Simulation summary

B4 N1 Sc1 Zr2 [No. 160] by r²SCAN => cell volume per atom 11 Å³/atom
Ca3HgO4 [R-3] by r²SCAN => cell volume per atom 14 Å³/atom
Mo1 Ru1 Si1 [No. 62] by r²SCAN => cell volume per atom 14 Å³/atom
Ho3 N2 [No. 164] by r2SCAN+D4 => cell volume per atom 18 Å³/atom
antiperovskite Co3SnC by r²SCAN => cell volume per atom 11 Å³/atom
triberyllium diphosphide [No. 132] by r²SCAN => cell volume per atom 13 Å³/atom
ZnC2 [P42/mnm] by r²SCAN => cell volume per atom 12 Å³/atom
MgCd2P2 [P3m1] by r2SCAN+rVV10 => cell volume per atom 22 Å³/atom
rock-salt HgSe [Fm-3m] by r2SCAN+rVV10 => cell volume per atom 23 Å³/atom; vs experiment: HgSe (F-43m): volume = 28.07 Å³/atom (diffraction)
B2 La1 Ru2 [No. 70] by revTPSS => cell volume per atom 15 Å³/atom
Ge2 O6 Pt1 [No. 136] by r²SCAN => cell volume per atom 10 Å³/atom
Cu1 Hf1 Ir2 Li1 Sn2 Zr1 [No. 160] by r2SCAN+rVV10 => cell volume per atom 17 Å³/atom
Cl1 Mg1 Nb1 Te2 [No. 156] by HSE06+D3 => cell volume per atom 23 Å³/atom
Ga1 In1 P2 [No. 216] by HSE06 => cell volume per atom 23 Å³/atom
silicon dioxide [No. 12] by r²SCAN => cell volume per atom 13 Å³/atom; vs experiment: SiO2 (P3221): volume = 12.56 Å³/atom (diffraction)
ZnSi7P2 [P-4m2] by HSE06 => cell volume per atom 20 Å³/atom
Ca1 Ga1 O4 Sc1 [No. 62] by HSE06 => cell volume per atom 11 Å³/atom
Th3P4-type La3S4 by r²SCAN => cell volume per atom 24 Å³/atom; vs experiment: volume = 23.76 Å³/atom (diffraction)
C2 Hf8 O1 [No. 12] by r²SCAN => cell volume per atom 17 Å³/atom
B2 Hf1 O6 Pb1 [No. 148] by r²SCAN => cell volume per atom 12 Å³/atom
As1 Cu1 Ga2 S2 [No. 119] by r2SCAN+rVV10 => cell volume per atom 20 Å³/atom
YMgAu2 [Fm-3m] by r²SCAN => cell volume per atom 21 Å³/atom
N1 Na5 Sr2 [No. 166] by r²SCAN => cell volume per atom 35 Å³/atom
rock-salt lead sulphide by HSEsol => cell volume per atom 26 Å³/atom; vs experiment: volume = 25.86 Å³/atom (120 K, diffraction)
HfOsAs [P31m] by r2SCAN+rVV10 => cell volume per atom 16 Å³/atom
Mg3 N1 P1 [No. 148] by HSE06+D3 => cell volume per atom 15 Å³/atom
Ca1 F2 Si1 Zr1 [No. 156] by r²SCAN => cell volume per atom 17 Å³/atom
Lu2 Mo2 O7 [No. 88] by r2SCAN+U => cell volume per atom 12 Å³/atom
Re3ON [R-3m] by r²SCAN => cell volume per atom 12 Å³/atom
Al1 Li1 Mo2 N4 [No. 164] by r²SCAN => cell volume per atom 9 Å³/atom
Pb4 S7 [No. 5] by optB86b-vdW => cell volume per atom 26 Å³/atom
As1 Pd1 Zn1 [No. 216] by r²SCAN => cell volume per atom 17 Å³/atom